Calculated properties

crystal & symmetry & system & theory & remark & result & experiment \\
\hline
alpha-PbO & - & under uniaxial strain of -2% in the [110] direction & r²SCAN & - & computed E$_g$^dir 2.576 eV & unstrained PbO (P4/nmm): smallest direct gap 2.84 eV (300 K, optical absorption) \\
CBr$_2$Se$_4$ & Pna2$_1$ & - & HSE06 & - & computed E$_g$^dir 2.353 eV; hole eff. mass (directional harmonic avg.) 2.809 m₀ & - \\
Si$_2$H$_7$NS & Cc & (001) in-plane biaxial strain of -0.75% & HSE06 & doubtful: the cells may differ in a second way, such as a distortion that only some of them made, so their differences needn't come from the stated change & computed E$_g$^dir 4.091 eV; hole eff. mass (directional harmonic avg.) 1.412 m₀ & - \\
Ga$_6$AlP$_6$As & R3m & - & HSE06 & - & computed E$_g$^dir 2.283 eV & - \\
Zn$_7$HgSe$_7$Te & P3m1 & under uniaxial strain of -2% in the [0001] direction & PBEsol & - & computed E$_g$^dir 0.309 eV & - \\
paraelectric LiTaO$_3$ & - & - & HSE06 & - & computed E$_g$^dir 4.891 eV; hole eff. mass (directional harmonic avg.) 1.621 m₀ & LiTaO3 (R3c): smallest direct gap 4.9 eV (298 K) \\
CaNa2I4 & C2/m & - & GW (G₀W₀@r²SCAN) & - & computed E$_g$^dir 5.974 eV & - \\
BaSrScNbO$_6$ & R3 & - & DD-r²SCANH & - & computed E$_g$^dir 5.080 eV & - \\
ZrTiSnS6 & R3 & - & HSE06+D3 & - & computed E$_g$^dir 1.844 eV & - \\
C22H10Cl4N2 & P-1 & at 6 GPa & r²SCAN+rVV10 & - & computed E$_g$^dir 1.389 eV & - \\
C$_6$H$_3$Cl$_3$ & C2/c & P = 4 GPa & HSE06+D3 & - & computed E$_g$^dir 4.228 eV; hole eff. mass (directional harmonic avg.) 1.384 m₀ & - \\
K2NiF4-type Ba$_2$ZrO$_4$ & - & shear strain of +4.5% between the [001] and [100] directions & r²SCAN & - & computed E$_g$^dir 3.716 eV & - \\
SiC & P3m1 & +1% uniaxial strain along [1-100] & B1WC & - & computed E$_g$^dir 3.863 eV; median optical transition energy E$_{med}$ 8.604 eV & unstrained SiC (cubic, F-43m): smallest direct gap 6.0 eV (300 K) \\
Mg$_2$CdZnTe$_4$ & Cm & under uniaxial strain of -1.5% in the [001] direction & TPSSh & - & computed E$_g$^dir 2.197 eV & - \\
Li$_3$VO$_4$ & I4/mmm & lattice fixed to that of Li$_3$NbO$_4$ & GW (G₀W₀@r²SCAN) & - & computed E$_g$^dir 1.419 eV & unstrained Li3VO4 (Pmn21): optical gap 3.87 eV (single crystal, UV-visible transmission edge) \\
ZrTe & P6$_3$mc & - & HSE06 & - & computed E$_g$^dir 0.401 eV & - \\